{"formula": "cubic ordered Ga0.75Al0.25Sb", "sg": "P-43m, No. 215", "case": "start: HSE06, carriers: holes", "xc": "G0W0 from HSE06", "hole mass by G0W0, in the lightest direction [mₑ]": 0.31, "hole mass by G0W0, in the heaviest direction [mₑ]": 0.31, "assured density-of-states mass of the holes by G0W0 [mₑ]": 0.50, "complexity factor of the holes by G0W0": 2.0, "assured complexity factor of the holes by G0W0": 2.0}
{"formula": "orthorhombic Mg-Zn compound Mg5Zn6", "sg": "Cmmm, No. 65", "xc": "r²SCAN", "bulk modulus [GPa]": 60}
{"formula": "monoclinic calcium ruthenium iridium oxide (Ca2RuIrO6)", "sg": "C2/m, No. 12", "xc": "Meep, on r2SCAN with the gap of HSE06", "wire-grid extinction ratio at 365 nm [dB]": 5.7, "wire-grid transmittance at 365 nm [%]": 79}
{"formula": "monoclinic As4Ba3Si2", "sg": "C2/c, No. 15", "xc": "Boltzmann equation in r2SCAN", "share of the lattice thermal conductivity that is tunnelling between modes in r2SCAN at 300 K [%]": 12.51, "ratio of the best direction's lattice thermal conductivity to the worst's at 300 K by the Boltzmann equation in r2SCAN": 1.47, "lattice thermal conductivity in its worst direction at 300 K by the Boltzmann equation in r2SCAN [W/(m K)]": 0.95, "mean width of the phonons, as a share of their frequency, in r2SCAN at 300 K [%]": 2.0, "mean lattice thermal conductivity at 300 K by the Boltzmann equation in r2SCAN [W/(m K)]": 1.14}
{"formula": "orthorhombic calcium molybdenum oxide (Ca3Mo2O7)", "sg": "Cmc21, No. 36", "xc": "derived from displacements and Berry phases for the dielectric response (r2SCAN)", "mean frequency of the polar vibrations [cm⁻¹]": 286}
{"formula": "Ti3Sn7O20", "sg": "Cmmm", "case": "gap: own, wavelength: 633, height: 127", "xc": "r2SCAN, with independent particles", "highest principal refractive index at 633 nm": 2.37}
{"formula": "monoclinic CaO6Sr2Te", "sg": "P21/c, No. 14", "xc": "HSE", "theoretical band gap [eV]": 5.39, "experiment": "band gap 3.75 eV (monoclinic double perovskite, ceramic, UV-vis diffuse reflectance)"}
{"formula": "trigonal cesium technetium fluoride (Cs2TcF6)", "sg": "P-3m1, No. 164", "xc": "r²SCAN", "remark": "without scattering by spins", "lattice thermal conductivity along a at 300 K by the Boltzmann equation in r2SCAN [W/(m K)]": 1.13, "lattice thermal conductivity along b at 300 K by the Boltzmann equation in r2SCAN [W/(m K)]": 1.13, "lattice thermal conductivity along c at 300 K by the Boltzmann equation in r2SCAN [W/(m K)]": 0.81, "mean lattice thermal conductivity with one isotope of each element at 300 K by the Boltzmann equation in r2SCAN [W/(m K)]": 1.02, "lattice thermal conductivity in its best direction at 300 K by the Boltzmann equation in r2SCAN [W/(m K)]": 1.13}
{"formula": "tetragonal Hf-Bi compound HfBi4", "sg": "P4/mcc, No. 124", "xc": "r2SCAN+rVV10", "shear modulus [GPa]": 16, "Young's modulus [GPa]": 41}
{"formula": "orthorhombic scandium indium oxide (Sc2InO)", "sg": "Cmcm, No. 63", "xc": "phonons alone in r2SCAN, at 300 K", "mean free path of electrons at 300 K in r2SCAN, with any correction for spin-orbit coupling [nm]": 6.0, "phonon-limited resistivity at 300 K [μΩ cm]": 45.81}
{"formula": "Cu2HgSnTe4", "sg": "I-42m", "xc": "r²SCAN", "shear modulus [GPa]": 21, "Young's modulus [GPa]": 54}
{"formula": "trigonal InS3Si", "sg": "P-31m, No. 162", "xc": "HSE", "energy of formation [eV per atom]": -0.67}
{"formula": "tetragonal GeIn2Te4", "sg": "I-4, No. 82", "xc": "r2SCAN+rVV10", "static permittivity": 20.5}
{"formula": "rock-salt calcium telluride", "xc": "r2SCAN+rVV10, from the elastic constants", "longitudinal sound speed of a polycrystal [km/s]": 4.24, "shear sound speed of a polycrystal [km/s]": 2.51, "Debye temperature from the elastic constants [K]": 258}
{"formula": "orthorhombic scandium molybdenum carbide (Sc5Mo2C7)", "sg": "Cmmm, No. 65", "xc": "r²SCAN", "net moment [μB per atom]": 0.00}
{"formula": "trigonal LaMnO6Sb", "sg": "P312, No. 149", "xc": "r2SCAN+U", "bulk modulus [GPa]": 150}
{"formula": "La4RhO7", "sg": "C2/m", "xc": "r²SCAN", "remark": "the magnetic order is undecided", "net moment [μB per atom]": 0.08}
{"formula": "In3AlCl6", "sg": "Cmc21", "xc": "r2SCAN+rVV10", "volume [Å³ per atom]": 31.1}
{"formula": "trigonal platinum diselenide (PtSe2)", "sg": "P-3m1, No. 164", "xc": "HSE", "theoretical least direct gap [eV]": 1.27, "theoretical band gap with spin-orbit coupling [eV]": 0.85, "experiment": "PtSe2 (1T, P-3m1): band gap 0.62 eV (film, bilayer, scanning tunneling spectroscopy)"}
{"formula": "rhombohedral PbSb2Te4", "sg": "R-3m, No. 166", "xc": "AMSET without the carriers' screening of phonons (r2SCAN's bands fitted to HSE06's, with spin-orbit coupling)", "Seebeck coefficient with 10¹⁹ holes per cm³ at 600 K by AMSET [μV/K]": 252, "rate at which polar phonons scatter holes in the pure crystal at 600 K [per ps]": 72.1}
{"formula": "orthorhombic Ti-Tc compound Ti3Tc", "sg": "Immm, No. 71", "xc": "r²SCAN", "shear modulus [GPa]": 72, "Young's modulus [GPa]": 187}
{"formula": "zinc telluride (ZnTe)", "xc": "r²SCAN", "density [g/cm³]": 5.61, "energy above competing phases [meV/atom]": -402, "cohesive energy [eV/atom]": 2.44, "experiment": "density 5.72 g/cm³ (cubic, 298 K), cohesive energy 2.28 eV per atom (heats of formation)"}
{"formula": "orthorhombic Co-Ni compound CoNi2", "sg": "Immm, No. 71", "case": "(015) slab", "xc": "r²SCAN", "work function [eV]": 4.71}
{"formula": "tetragonal BPSi2", "sg": "I-42d, No. 122", "xc": "AMSET (on r2SCAN's bands)", "mobility of electrons in the photodiode [cm²/(V s)]": 1283.3, "mobility of holes in the photodiode [cm²/(V s)]": 1427.8}